W₄Se₇S (Cm, monoclinic) ([001], [010] shear strain component = +0.75%) was studied in PBE+D3(BJ), where its average nearest-neighbor distance ⟨dNN⟩ equals 2.502 Å, its minimum distance from Se to its nearest neighbors equals 2.530 Å and its first-shell Se bond distance (max.) equals 2.543 Å. In the lab, CdTe (F-43m) shows a highest zone-centre phonon of 141 cm⁻¹ (Raman scattering). Within revPBE, wurtzite CdTe (P63mc) (remark: without LO-TO splitting) is found to have a maximum zone-center phonon frequency (no LO-TO splitting) of 132 cm-1. Within r2SCAN meta-GGA, B2 IrZr (remark: doubtful: the cell is unstable against strain in DFT) is found to have a C11 of 168.1 GPa, a C12 of 217.9 GPa and a C44 of 55.84 GPa. Within DFT (PBEsol), SnPb₄Se₅ (R3̄m, rhombohedral) (lattice fixed to that of Pb₄SnS₅) is found to have an average nearest-neighbor distance ⟨dNN⟩ of 2.927 Å and an average nearest-neighbor distance at the 6-coordinate Se site of 2.935 Å. Within DFT (PBE), Pb₂SSe (R3̄m, rhombohedral) ((112̄0) in-plane biaxial strain of +3%, no out-of-plane cell relaxation) (remark: without LO-TO splitting) is found to have a maximum zone-center phonon frequency (no LO-TO splitting) of 170 cm-1. NbInS₄ (R3̄m, rhombohedral) (at a pressure of 20 GPa) was studied in DFT (PBEsol), where its average volume per atom equals 15 A^3/atom. Within DFT-LDA, Ag3As (Pmm2) is found to have an average volume per atom of 17 A^3/atom. Experimentally, (In0.25Ga0.75)2O3 (alloy) has a band gap of 4.55 eV (PLD film). Within PBEsol+D3(BJ), Ga₃InO₆ (R3, rhombohedral) (-1.6% isotropic strain within the (0001) plane) is found to have a calculated energy band gap of 2.2 eV. Within r²SCAN+rVV10, GaAuNI (R3m, rhombohedral) is found to have a density of states within about 0.2 eV of the Fermi energy of 0.299 states/eV per atom and a mean Fermi velocity ⟨vF⟩ of 6.739 10⁵ m/s. Within DFT-LDA, TaLi₂SbO₆ (C2/m, monoclinic) is found to have a frequency of the lowest Γ-point optical mode (negative values denote imaginary frequencies) of 31.12 cm-1. NbLiNaO₂ (P3m1, trigonal) was studied in MACE-MPA-0 (machine-learned potential), where its frequency of the lowest Γ-point optical mode (negative values denote imaginary frequencies) equals 113.1 cm-1. CuIn₂ (Fm3̄m, cubic) (-0.8% [001] uniaxial strain) was studied in DFT (PBEsol), where its density of states within about 0.2 eV of the Fermi energy equals 0.335 states/eV per atom, its mean Fermi velocity ⟨vF⟩ equals 12.71 10⁵ m/s, its strain energy Es equals 0.533 meV per atom and its uniaxial tensile stress (negative in compression) equals -0.935 GPa.